Ti2AlN (P63/mmc), (10-10) surface, 5.1 Å film | PBEsol | calculated E_gap 0.00 eV; vs measured: bulk Ti2AlN (MAX phase, P63/mmc): band gap 0 eV (a metal, no gap)
Ba2AlNbO6 (Fm-3m), Sn substituting for Nb, 1 in 4 | PBEsol | calculated largest spacing between adjacent energy levels near the Fermi level 3.015 eV | calculated gap between the highest occupied and lowest unoccupied levels 0.000 eV
B1 LaN | MACE-MPA-0 (machine-learned potential) | V/N 18.6 Å³ per atom; vs measured: volume 18.50 Å³/atom (diffraction)
VNbO₄ (#13) | MACE-MPA-0 (machine-learned potential) | VRH shear modulus G 59.89 GPa | Hill-averaged Young's modulus 161.4 GPa | Hill-averaged Poisson ratio 0.347 | longitudinal sound speed in the polycrystalline material 7.161 km/s | polycrystalline shear wave velocity 3.463 km/s | elastic-constant Debye temperature TD 513.1 K
MnFeGe (#157), Pb substitutional on Ge (next to 6 Fe and 3 Mn), 1 in 9 | BEEF-vdW | density of states N(E) averaged over approximately EF ± 0.4 eV 0.703 states/eV per atom | spin polarisation in the vicinity of the Fermi level -41.82 % | largest atomic spin magnetic moment 3.125 μ_B
SrGa₂B₂O₇ (#63), neutral Ga self-interstitial, 48-atom cell, from the pure elements | MS1 (remark: doubtful: it includes the strain energy of another functional's geometry) | E_f 5.08 eV
(100) Fe₄Ni₅ surface (#139), 7.5 Å film | r2SCAN | electron work function 4.17 eV
BaLaSb (#139) | vdW-DF3-opt2 | density of states N(E) averaged over approximately EF ± 0.4 eV 1.139 states/eV per atom
W₂SnTe₄Se₂ (#1) | rev-vdW-DF2 | unit-cell edge length a 3.354 Å | lattice constant b 7.222 Å | unit-cell parameter c 10.51 Å | crystallographic density Dx 7.934 g/cm^3 | average distance from each atom to its closest neighbor 2.693 Å | average distance from Te to its 3 nearest neighbors 2.927 Å
MnRuFeAl (R3m), neutral Ru-on-Mn antisite, 32-atom cell, from the pure elements | PBEsol | E_f 1.24 eV
(101) BaBe₂N₂ surface (#140), 7.0 Å film | TASK | ionisation energy 2.87 eV
(112̄0) LiSrP surface (#194), 6.5 Å film | AM05 | electron affinity (EA) 2.46 eV
(001) LaSn surface (#63), 6.6 Å film | SevenNet-l3i5 (machine-learned potential) | surface energy 0.58 J/m^2
CsLiHgTe₂ (#119), Mn substitutional on Li, 1 in 5 | r2SCAN (remark: doubtful: the moment doesn't fit the electron count, so bands are partly filled on this k-mesh) | total spin moment ms of the cell 5.111 μ_B | largest atomic spin magnetic moment 4.517 μ_B
NaBi2TaO6 (R3), Mo substituting for Ta, 1 in 4 | HSE06 | calculated gap between the highest occupied and lowest unoccupied levels 2.463 eV | total spin moment ms of the cell 1 μ_B
Pt₂Co₄Ni₃IrAl₁₀ (#8) | r2SCAN (remark: doubtful) | V/N 12.5 Å³ per atom
(100) YbMn₂Ge₂ surface (#139), 7.8 Å film | PBEsol+SOC | electron work function 4.06 eV
KPbP (#186), neutral K-on-Pb antisite, 24-atom cell, from the pure elements | r2SCAN+rVV10 | E_f 1.43 eV
(100) Ga₄AlN₃P₂ surface (#5), 11.5 Å film | vdW-DF3-opt2 | electron affinity (EA) 5.06 eV
ZnMnAsO (#129) | MS-B86bl (remark: doubtful) | density of states N(E) averaged over approximately EF ± 0.4 eV 0.323 states/eV per atom
Y2Pd6In (P-3m1) | MACE-MPA-0 (machine-learned potential) | V/N 19.2 Å³ per atom
Al₇P₄As₃ (#8), neutral Al vacancy (site 4 of 7), 42-atom cell, from the pure elements | HSE06 | E_f 5.70 eV
Cs₂LiIrBr₆ (#164) | r2SCAN | calculated E_gap 2.04 eV
Al₇P₄Sb₂As (#1) | r2SCAN | V/N 23.1 Å³ per atom